Computed values

- Cd$_2$HgTe$_3$ (space group #36): DFT-HSE06 calculated minimum direct band gap 0.996 eV
- RbAuBr$_4$ (space group #14): sX-LDA calculated minimum direct band gap 2.081 eV
- K2HgSeTe (space group P21/m): HISS+SOC calculated minimum direct band gap 1.746 eV, hole effective mass (harmonic mean over directions) 0.413 mₑ
- (010) Fr$_2$Tl$_3$I$_5$ surface (space group #12), 7.6 Å film: HSEsol calculated minimum direct band gap 3.314 eV
- (110) NaLi$_2$Sb surface (space group #225), 21.5 Å film: HISS+SOC calculated minimum direct band gap 1.440 eV
- SrCaCr$_2$O$_8$ (space group #119): DFT-HSE06 calculated minimum direct band gap 3.929 eV
- CdZnTe2 (space group Pmc21), (110) surface, 7.7 Å film: DFT-HSE06 calculated minimum direct band gap 2.366 eV
- Ta$_2$Cr$_2$O$_{11}$ (space group #166): vdW-DF-cx+U calculated minimum direct band gap 2.013 eV
- ZrO$_2$ (space group #12): HISS+SOC calculated minimum direct band gap 7.065 eV [experimental value: ZrO2 (monoclinic, P21/c): smallest direct gap = 5.3 eV (electron energy loss spectroscopy)]
- TiGeO4 (space group C2/m), (110) surface, 3.5 Å film: DFT-HSE06 calculated minimum direct band gap 4.768 eV
- La2OS2 (space group Cmc21), (010) surface, 15.3 Å film: DFT-HSE06 calculated minimum direct band gap 3.087 eV
- (10$\bar{1}$0) Cs$_2$Sb$_2$Al$_2$O$_7$ surface (space group #164), 9.9 Å film: HISS calculated minimum direct band gap 2.650 eV
- (100) ordered GaP$_{0.6}$As$_{0.4}$ surface (space group #44), 7.8 Å film: DFT-r2SCAN calculated minimum direct band gap 1.446 eV [experimental value: GaP0.6As0.4 (alloy, F-43m): smallest direct gap = 2.16 eV (polycrystal, 1e+17 carriers per cm³, 300 K, electroreflectance)]
- Ga6Te5Se (space group Cm): HSE06+D3 calculated minimum direct band gap 1.582 eV
- (100) CaInO$_2$Cl surface (space group #12), 5.4 Å film: DFT-HSE06 calculated minimum direct band gap 2.810 eV
- (11$\bar{2}$0) CaNiO$_3$ surface (space group #167), 10.6 Å film: DFT-r2SCAN (remark: doubtful: the gap is so narrow that the bands may be crossed or inverted) calculated minimum direct band gap 0.080 eV
- ScCuSe2, (110) film, about 11 Å thick (on the ordered crystal's own axes), with Te for the outermost Se: HSEsol calculated minimum direct band gap 1.794 eV
- (010) SrS$_3$ surface (space group #41), 8.1 Å film: DFT-HSE06 calculated minimum direct band gap 2.562 eV
- (010) Ag$_2$CdSiSSe$_3$ surface (space group #8), 12.2 Å film: DFT-HSE06 calculated minimum direct band gap 1.958 eV
- Cs$_2$TeCl$_4$Br$_2$ (space group #139): r2SCAN+D4 calculated minimum direct band gap 2.770 eV
- WMoSSe$_3$ (space group #26), ultrathin sheet, 2 layers: HSE06+D3 calculated minimum direct band gap 1.882 eV
- (010) CsNa$_2$H$_2$F surface (space group #71), 11.5 Å film: DFT-HSE06 calculated minimum direct band gap 3.841 eV
- Sc2BiSe (space group R3m), (11-20) surface, 7.8 Å film: MS-PBEl (remark: doubtful: the gap is so narrow that the bands may be crossed or inverted) calculated minimum direct band gap 0.156 eV
- (001) RbMnO$_4$ surface (space group #62), 11.4 Å film: DFT-HSE06 calculated minimum direct band gap 3.552 eV
- SrGeSe$_3$ (space group #12): r2SCAN+D3(BJ) calculated minimum direct band gap 1.728 eV
- (100) HgTl$_4$S$_2$ surface (space group #2), 3.9 Å film: DFT-HSE06 calculated minimum direct band gap 2.174 eV
- (001) SrMgSn surface (space group #62), 17.5 Å film: HSEsol calculated minimum direct band gap 0.310 eV
- ZrSeTe (space group #186): HSE06+D3(BJ) (remark: doubtful) calculated minimum direct band gap 0.948 eV
- SiSbSe$_3$ (space group #148): HSE06+D3 calculated minimum direct band gap 1.143 eV
- (110) Sr$_2$AuBi surface (space group #225), 11.1 Å film: HSE12s calculated minimum direct band gap 0.761 eV
- RbAlO$_2$ (space group #122): HSE12s calculated minimum direct band gap 5.915 eV
- Ca$_3$N$_2$ (space group #164): DFT-HSE06 calculated minimum direct band gap 2.896 eV [experimental value: Ca3N2 (α, anti-bixbyite, Ia-3): band gap = 1.55 eV]